- CaCdBe(SO4)F4 (space group No. 51), (210) surface plane: r2SCAN surface energy 0.55 J/m²
- ErAuSn (space group P63mc): r2SCAN shear modulus 47 GPa, Young's modulus 120 GPa
- Na2Mo6Se3S3 (space group P-3): r²SCAN+rVV10 volume 19.8 Å³ per atom
- BaSrAlNbO6 (space group No. 216), (210) surface plane: r2SCAN surface energy 1.34 J/m²
- calcium iron gallium oxide (Ca2FeGaO6) (space group No. 14): r²SCAN+U density 4.74 g/cm³, energy above competing phases 48 meV/atom
- lithium iron aluminum oxide (Li2FeAlO4) (space group No. 10): r²SCAN+U volume 8.6 Å³ per atom
- Y-Ni compound Y6Ni23 (space group No. 160): r2SCAN (remark: the magnetic order is undecided) net moment 0.24 μB per atom
- Al3AsP2 (space group No. 36): r²SCAN+rVV10 volume 21.2 Å³ per atom
- yttrium tin niobium oxide (YSnNbO6) (space group No. 14): r2SCAN volume 12.3 Å³ per atom
- RbSnGeSiP3 (space group No. 12): r²SCAN+rVV10 density 3.65 g/cm³, energy above competing phases 34 meV/atom, cohesive energy 3.69 eV/atom
- In23MoAs8Te24 (space group No. 8): r²SCAN+rVV10 energy of formation -0.34 eV per atom
- CsNaLiCuTe2 (space group No. 115): HSE06+D3 net moment 0.00 μB per atom
- cesium germanide (Cs5Ge3) (space group No. 1): r2SCAN density 2.94 g/cm³, energy above competing phases 32 meV/atom, cohesive energy 2.09 eV/atom, states at Fermi level 0.16 per eV per atom
- Rh2Ir2Si3As (space group No. 14): r2SCAN bulk modulus 207 GPa
- La3NBr3 (space group I4132): r²SCAN+rVV10 shear modulus 28 GPa, Young's modulus 71 GPa
- anatase TiO2 (space group No. 141), (100) surface plane: r2SCAN surface energy 0.77 J/m² [experiment: TiO2 (anatase, I41/amd): mean surface energy = 0.74 J/m² (anhydrous surface)]
- LaSi2 (space group P6/mmm), (21-31) surface: r²SCAN+rVV10 work function 3.62 eV
- titanium tantalum osmium germanide (Ti3TaOs5Ge) (space group No. 11), (110) surface plane: r2SCAN surface energy 2.79 J/m²
- NaGa3Te5 (space group P213): r²SCAN+rVV10 bulk modulus 33 GPa [experiment: NaGa3Te5 (filled beta-Mn type, NaGa3Te5 type, R32): bulk modulus = 20.4 GPa (ceramic, 298 K, ultrasonic)]
- strontium tin sulfide (Sr2SnS3) (space group No. 11): HSE06+D3 volume 25.4 Å³ per atom
- iridium oxide (Ir15O2) (space group No. 147): r2SCAN volume 14.6 Å³ per atom
- anticotunnite Mg2Si: r2SCAN shear modulus 32 GPa, Young's modulus 81 GPa [experiment: Mg2Si (Fm-3m): shear modulus = 47.6 GPa (Voigt average from measured stiffnesses); Mg2Si (antifluorite, Fm-3m): Young's modulus = 120 GPa]
- LaCuOTe (space group No. 129), (102) surface plane: r2SCAN ionization potential 3.58 eV
- Y(NH2)3 (space group No. 148): an estimate of Ce³⁺'s light (r²SCAN+U ΔSCF and a learned potential's force constants, scaled to measurement) estimated energy of Ce³⁺'s 5d-4f emission 2.66 eV